DFT results

Q: What does SOGGA11 give for hexagonal V4C2PS [P-6m2]?
A: The N(E) within ~0.2 eV of E_F is 0.650 states/eV per atom.

Q: What does r²SCAN give for tetragonal BaAg2InSn [I-4m2]?
A: The N(E) within ~0.2 eV of E_F is 0.504 states/eV per atom, the direction-averaged ω_p is 5.282 eV, the intraband plasma energy for polarisation parallel to the basal plane is 5.917 eV, the bare c-axis plasma frequency ω_p,c is 3.695 eV, the ρ × λ (directional average) is 13.77 10⁻¹⁶ Ω m² and the ab-plane ρ × λ is 11.12 10⁻¹⁶ Ω m².

Q: What does BLYP give for cubic BaAg5 [F-43m]?
A: The N(E) within ~0.2 eV of E_F is 0.646 states/eV per atom.

Q: What does PBEsol give for orthorhombic InCu [Cmcm]?
A: The N(E) within ~0.2 eV of E_F is 0.342 states/eV per atom, the mean carrier speed at the Fermi energy is 10.65 10⁵ m/s, the direction-averaged ω_p is 8.447 eV and the ρ × λ (directional average) is 8.626 10⁻¹⁶ Ω m².

Task: estimate the PBEsol result for tetragonal TiTaNbAl5 [P4/mmm].
Answer: N(E) within ~0.2 eV of E_F 0.348 states/eV per atom, G_VRH 77.55 GPa, aggregate Young's modulus Y (VRH) 194.5 GPa, elastic constant C11 195.9 GPa, elastic constant C12 139.9 GPa and elastic constant C13 71.16 GPa

Task: estimate the LDA+SOC result for tetragonal SrMgZrPt2 [I-4m2].
Answer: N(E) within ~0.2 eV of E_F 0.736 states/eV per atom

Task: estimate the PBEsol result for VMoN2 [Amm2].
Answer: N(E) within ~0.2 eV of E_F 0.470 states/eV per atom, G_VRH 246.2 GPa, aggregate Young's modulus Y (VRH) 604.6 GPa, Hill-averaged Poisson ratio 0.228, longitudinal wave velocity of the polycrystalline aggregate 9.380 km/s and polycrystalline shear wave velocity 5.566 km/s

Task: estimate the HSE06 result for Mo4Si2CN [P-3m1].
Answer: N(E) within ~0.2 eV of E_F 0.667 states/eV per atom

Task: estimate the HSE06 result for hexagonal CuZnIn2 [P63/mmc] (keeping the IrZnIn2 lattice) (remark: doubtful).
Answer: N(E) within ~0.2 eV of E_F 0.224 states/eV per atom

Q: What does PBEsol give for trigonal Fe2CoIr6 [P-31m] (+4.5% isotropic strain within the (0001) plane)?
A: The N(E) within ~0.2 eV of E_F is 1.067 states/eV per atom, the spin polarisation near the Fermi level is -10.51 %, the highest spin moment of any atom is 2.697 Bohr magnetons, the strain energy is 101.5 meV/atom and the ⟨σ_∥⟩ (tension positive) is 24.36 GPa.

Task: estimate the LDA result for tetragonal Ti4IrRh [P4/mmm].
Answer: N(E) within ~0.2 eV of E_F 0.408 states/eV per atom

Q: What does HSE12s give for tetragonal Hg2SnGeAs4 [I-42m]?
A: The N(E) within ~0.2 eV of E_F is 0.035 states/eV per atom.

Q: What does HISS give for tetragonal TaPd2Pt [P4/mmm] (keeping the VPd2Pt lattice)?
A: The N(E) within ~0.2 eV of E_F is 0.963 states/eV per atom and the mean carrier speed at the Fermi energy is 3.040 10⁵ m/s.

Task: estimate the r²SCAN result for cubic CaLi2In [Fm-3m].
Answer: N(E) within ~0.2 eV of E_F 0.610 states/eV per atom, mean carrier speed at the Fermi energy 4.434 10⁵ m/s, direction-averaged ω_p 4.216 eV and ρ × λ (directional average) 14.30 10⁻¹⁶ Ω m²

Q: What does WC give for tetragonal VAgGa2 [P4/mmm]?
A: The N(E) within ~0.2 eV of E_F is 0.463 states/eV per atom.

Q: What does PBEsol give for ZrN [R3m]?
A: The N(E) within ~0.2 eV of E_F is 0.135 states/eV per atom, the direction-averaged ω_p is 2.248 eV, the intraband plasma energy for polarisation parallel to the basal plane is 2.396 eV, the bare c-axis plasma frequency ω_p,c is 1.920 eV, the ρ × λ (directional average) is 40.09 10⁻¹⁶ Ω m² and the ab-plane ρ × λ is 35.56 10⁻¹⁶ Ω m².
In the lab, ZrN (Fm-3m) shows a plasma energy of 8.08 eV (film, Drude-Lorentz fit to a published dielectric function), a plasma energy of 8.07 eV (at room temperature, by spectroscopic ellipsometry, on an epitaxial film) and a plasma energy of 8.07 eV (film, 295 K, Drude-Lorentz fit to published optical spectra).

Task: estimate the HSE06 result for TaMoCoPt [Pmmm].
Answer: N(E) within ~0.2 eV of E_F 0.359 states/eV per atom and mean carrier speed at the Fermi energy 7.510 10⁵ m/s

Task: estimate the PBEsol result for hexagonal Re3Ru5 [P-6m2].
Answer: N(E) within ~0.2 eV of E_F 0.724 states/eV per atom, G_VRH 216.1 GPa, aggregate Young's modulus Y (VRH) 541.7 GPa, elastic constant C11 644.5 GPa, elastic constant C12 241.7 GPa and elastic constant C13 201.4 GPa

Q: What does HSE06 give for Ga3C [R-3m] (on the lattice of Al3C)?
A: The N(E) within ~0.2 eV of E_F is 0.282 states/eV per atom and the mean carrier speed at the Fermi energy is 8.945 10⁵ m/s.

Task: estimate the LDA result for rhombohedral MnAgF6 [R-3].
Answer: N(E) within ~0.2 eV of E_F 0.682 states/eV per atom, spin polarisation near the Fermi level 96.89 % and highest spin moment of any atom 2.405 Bohr magnetons

Q: What does r²SCAN give for MgZr2Rh [P4mm] (at 6 GPa)?
A: The N(E) within ~0.2 eV of E_F is 0.438 states/eV per atom and the mean carrier speed at the Fermi energy is 4.376 10⁵ m/s.

Q: What does HSE06 give for trigonal Ga3AsSb2 [P-3m1] (keeping the In3AsSb2 lattice)?
A: The N(E) within ~0.2 eV of E_F is 0.535 states/eV per atom.

Q: What does N12 give for monoclinic Y2CoGa3 [Cm]?
A: The N(E) within ~0.2 eV of E_F is 0.726 states/eV per atom.

Task: estimate the BEEF-vdW result for hexagonal Ca3Al [P-6m2].
Answer: N(E) within ~0.2 eV of E_F 1.177 states/eV per atom, mean carrier speed at the Fermi energy 2.765 10⁵ m/s, G_VRH 5.65 GPa, aggregate Young's modulus Y (VRH) 15.47 GPa, elastic constant C11 24.11 GPa and elastic constant C12 19.91 GPa